Simulation summary

At the r²SCAN-L level, CsCl-type AlOs shows an E_f of -0.41 eV/atom. Experimentally, AlOs (Pm-3m) has a formation enthalpy of -77 kJ/mol (powder, direct synthesis calorimetry).